* tetragonal GaSb (space group I-4m2): PBE+D3(BJ)+SOC electronic density of states near the Fermi level (within about 0.2 eV) 0.405 states/eV per atom, mean Fermi velocity ⟨v_F⟩ 11.73 10⁵ m/s
* rhombohedral Al2Cs2S3O (space group R-3m): PBE heat of formation -1.50 eV/atom
* monoclinic TaNO (100) surface (space group C2/m), 6.2 Å thick film: PBEsol γ_surf 0.79 J/m2
* Co2Cu (space group P-3m1): PBE electronic density of states near the Fermi level (within about 0.2 eV) 0.634 states/eV per atom, mean Fermi velocity ⟨v_F⟩ 4.236 10⁵ m/s, spin polarization near the Fermi level -50.83 %, largest local spin magnetic moment μ_spin 1.615 μ_B
* Ag (111) surface, 9.4 Å thick film: PBE (remark: doubtful: it includes the strain energy of another functional's geometry) γ_surf 0.69 J/m2 [observed: Ag (Fm-3m): mean surface energy = 1.14 J/m² (crystal-vapor)]
* K2NiF4-type MgRb2F4 (space group I4/mmm), Mg-site Au (Au_Mg), site fraction 1/5: PBEsol length of lattice vector a 4.175 Å, cell parameter along the c axis 13.56 Å, mean distance between the dopant and its 6 nearest neighbours 2.244 Å, relative change in volume per atom 4.743 %
* orthorhombic Cs2PO3F (space group Pnma): LAK conduction-band effective mass 0.45 m₀
* WO3 (space group P4/nmm): HSE06@PBE calculated band gap E_g 2.18 eV [observed: WO3 (P21/c): band gap = 2.72 eV]
* trigonal InSc2N3 (space group P-3m1), neutral In vacancy (V_In), simulation box of 48 atoms: PBEsol (remark: doubtful) net μ_spin per cell 1.083 μ_B
* cubic ordered Sc0.125Ga0.125Al0.75N (space group F-43m): MACE-MPA-0 (machine-learned potential) heat of formation -1.31 eV/atom
* ZrOSe (space group P213), (001) surface, 8.7 Å film: r2SCAN conduction band minimum below the vacuum level 3.01 eV
* 4Hc-TaSe2 (space group P63mc), sheet, 1 layer: PBE+D3(BJ) vacuum work function 5.35 eV [observed: TaSe2 (P63/mmc): work function = 5.5 eV (film, 4 layers, in-situ ultraviolet photoemission)]
* monoclinic Li2CO3: PBE0@PBE calculated direct band gap 8.185 eV [observed: optical gap = 7.5 eV (roughly, between 7.1 and 7.6 eV by the onset's assumed shape, at 295 K, by reflection electron energy loss spectroscopy)]
* rock-salt CsF: optB88-vdW calculated band gap E_g 5.40 eV [observed: band gap = 9.8 eV (rock salt, mostly low-temperature values)]
* rhombohedral PtTiGe (space group R3m), neutral Pt antisite on the Ge site (Pt_Ge), biaxially strained by -0.5% in the (111) plane, supercell of 24 atoms, pure-element chemical potentials: r2SCAN energy of formation 2.34 eV
* Sb3GaSe4Te2, Se-site Br (Br_Se) (site 3 of 4) in a sheet, site fraction 1/8: r2SCAN length of lattice vector a 4.137 Å, cell parameter along the b axis 7.195 Å, z_max − z_min of the atomic positions 7.238 Å, mean distance between the dopant and its 3 nearest neighbours 3.107 Å, areal strain based on area per atom 1.640 %
* zinc-blende CdS (space group F-43m), (110) surface, 4.2 Å film: PBEsol ionization potential 6.11 eV [observed: CdS (phase not stated): ionisation energy = 6.7 eV (single crystal, (110) face, 1x1 surface)]
* monoclinic WNiO4 (001) surface (space group P2/c), 7.4 Å thick film: revPBE conduction band minimum below the vacuum level 6.37 eV
* trigonal NiMnSeTe (11-20) surface (space group P3m1), 7.8 Å thick film: PBEsol (remark: doubtful) net spin moment 0.79 μB per atom
* orthorhombic Al2O3 (space group Pbcn): PBE heat of formation -2.93 eV/atom [observed: Al2O3 (α, R-3c): formation enthalpy = -1669.8 kJ/mol (298 K)]
* hexagonal LaLi4Rb (11-20) surface (space group P6/mmm), 7.8 Å thick film: AM05 electronic density of states near the Fermi level (within about 0.2 eV) 0.726 states/eV per atom
* Hf3MoW2N6 (space group P-62m): vdW-DF-C09 (remark: doubtful: it includes the strain energy of another functional's geometry) excess enthalpy over a mechanical mixture of P-6m2 HfWN2 and P-6m2 HfMoN2 -1.692 meV/atom
* monoclinic ordered Mg0.5Zn0.125Hg0.375Se0.25Te0.75 (space group Cm): PBEsol+D3(BJ) conduction-band effective mass 0.08 m₀
* In2NP (space group R3m), neutral H interstitial, 28-atom cell, from the pure elements: PBE energy of formation -0.48 eV